Simulation summary

ordered GaAs0.8Sb0.2 in R3m, no. 160 | SevenNet-0 (machine-learned potential) | elastic constant C44: 17.91 GPa | Poisson's ratio from the Hill-averaged bulk and shear moduli: 0.317 | H_V (empirical estimate): 3.241 GPa | longitudinal sound velocity v_l (polycrystalline): 3.952 km/s | S-wave velocity of the polycrystalline material: 2.045 km/s | Θ_D (elastic): 233.3 K
CdPtSn2O6 in Cmmm, no. 65, P = 3 GPa | HISS (remark: doubtful) | computed minimum direct band gap: 2.687 eV
Nb2OsNiSn2 in I-42d, no. 122 | DFT-PBEsol | ΔH_f: -0.2 eV atom⁻¹
CdSnSe2 in P4/mmm, no. 123 | SevenNet-l3i5 (machine-learned potential) (remark: without LO-TO splitting) | highest optical phonon frequency at Γ: 121 cm-1
CuAgCdSnS2Te2 in C2, no. 5 | DFT-r2SCAN | lowest q = 0 optical phonon frequency ν_opt (minus sign if imaginary): 32.72 cm-1
MgHfF6 in Fm-3m, no. 225 | DFT (LDA) (remark: doubtful: it includes the strain energy of another functional's geometry) | ΔH_f: -4.0 eV atom⁻¹
2H-BaNiO3 in P63/mmc, +2% biaxial strain in the (0001) plane | DFT-r2SCAN | average volume per atom: 14 Å3/atom [experiment: unstrained BaNiO3 (P63/mmc): volume 13.20 Å³/atom (diffraction)]
W2Nb2S4Te3Se in Pm, no. 6 | OFR2 (remark: doubtful: it includes the strain energy of another functional's geometry) | excess enthalpy over a mechanical mixture of R3m WNbS2Se2 and R3m WNbS2Te2: -3.112 meV atom⁻¹